At the PBE+D3(BJ) level, 2H-stannic sulfide (-2% [11-20] uniaxial strain) shows an average volume per atom of 22.4 Å3/atom. According to AM05, Sc2In (P63/mmc) has a density of states N(E) averaged over approximately E_F ± 0.2 eV of 1.343 states/eV per atom. At the rVV10 level, Mo1 S2 Te2 W1 (P-6m2) (at 6 GPa) (remark: without LO-TO splitting) shows a highest Γ-point phonon frequency of 398 cm-1. At the PBE0 level, Mg1 Pb4 Sn1 Te6 (P-3m1) shows a calculated min. direct gap of 1.571 eV. According to HSE06 hybrid DFT, Cu1 Ga1 Mg4 O6 (P2/m) (at 4 GPa) has a calculated min. direct gap of 2.301 eV. At the r2SCAN meta-GGA level, O4 Si1 Sn1 (Cmmm) (remark: doubtful: it includes the strain energy of another functional's geometry) shows an E_form of -2.29 eV atom⁻¹. At the DFT (PBEsol) level, Hf2 N4 Si1 (I-42d) shows an electron band mass of 0.50 m0. At the EAM (force field) level, Al2 Cu1 (P-3m1) (+2% equibiaxial strain in (0001)) shows an average volume per atom of 14.2 Å3/atom. Experimentally, unstrained Al2 Cu1 (I4/mcm) has a volume of 14.96 Å³/atom (diffraction). At the DFT (PBEsol) level, Hg1 Ni1 O2 (R-3m) shows an E_form of -0.64 eV atom⁻¹. According to DFT (PBE), C3 Ge2 Pb5 (R3m) has a density of states N(E) averaged over approximately E_F ± 0.2 eV of 0.258 states/eV per atom. At the Stillinger-Weber (force field) level, a nanosheet of Mo1 S1 Se1 (in-plane ε_xx = ε_yy = +1%) (remark: without LO-TO splitting) shows a highest Γ-point phonon frequency of 490 cm-1. According to GFN1-xTB (tight binding), AgBr (F-43m) has an average volume per atom of 31.6 Å3/atom. Experimentally, AgBr (Fm-3m) has a volume of 24.04 Å³/atom (diffraction). At the r2SCAN meta-GGA level, NbN (Fm-3m) (at 5 GPa) shows an avg. Fermi velocity v_F of 8.721 10⁵ m/s. According to rev-vdW-DF2, Bi3 Ge1 Sb1 Te7 (P3m1) (at 4 GPa) has a relative volume variation of -8.305 %. According to MACE-MPA-0+D3(BJ) (machine-learned potential), Cd3H4O5 (P-3m1) has an average volume per atom of 10.9 Å3/atom. At the DFT (PBEsol) level, Hf1 O6 Zr2 (C2) (-2.4% [100] uniaxial strain) (remark: doubtful) shows a hole effective mass m_h* harmonically averaged over directions of 2.386 m0.